compound  space group  system  expt.  method  remark  result
cubic Mn3Ga  Fm-3m, No. 225  +1% biaxial strain in the (001) plane  -  PBE  not the ground state  volume 12 Å³/atom
rock salt CaS  Fm-3m, No. 225  +1% uniaxial strain along [001]  unstrained CaS (Fm-3m): band gap 4.41 eV  PBE  -  theoretical band gap E_g 2.4 eV
CoNiF4  Cmmm  -  -  PBE  doubtful: the run may have ended in a false, metastable or unconverged electronic or spin state  unit-cell edge length a 6.677 Å; length of lattice vector b 6.684 Å; c-axis lattice parameter 3.147 Å; density ρ 4.578 g/cc; mean nearest-neighbour distance 2.025 Å; d_min(Co–first shell) 2.030 Å
Lu2ScAl9  P-3m1, No. 164  -  -  PET-MAD-S 1.6 (machine-learned potential)  -  formation energy from the elements -0.4 eV atom⁻¹
Zn2GaAl3O8  Cm, No. 8  +1% uniaxial strain along [010]  -  PBEsol  -  volume 10 Å³/atom
TaNbMoP3  R3, No. 146  -  -  SevenNet-0 (machine-learned potential)  -  bulk modulus 186 GPa
Pb2TiSnO6  P4/mmm, No. 123  -  -  PET-OMAD-S (machine-learned potential)  -  volume 13 Å³/atom
WO3  Pm-3m, No. 221  -  WO3 (phase not stated): band gap 2.7 eV (indirect, approximate)  HSEsol  -  theoretical band gap E_g 1.6 eV
Ti2Mo2CN  Imm2, No. 44  +0.8% biaxial strain in the (100) plane  -  PET-OMat-S (machine-learned potential)  -  volume 13 Å³/atom
Si-II  -  +2% biaxial strain in the (001) plane  -  LAK  -  lowest optical phonon frequency at Γ (imaginary shown as negative) 109.5 cm⁻¹
Pb2ZrTiO6  I4/m, No. 87  +1% biaxial strain in the (110) plane  -  LDA  -  theoretical band gap E_g 2.0 eV
LiPt7  Fm-3m, No. 225  +1.6% uniaxial strain along [110]  unstrained LiPt7 (Fm-3m): volume 14.41 Å³/atom (diffraction)  r2SCAN  -  volume 15 Å³/atom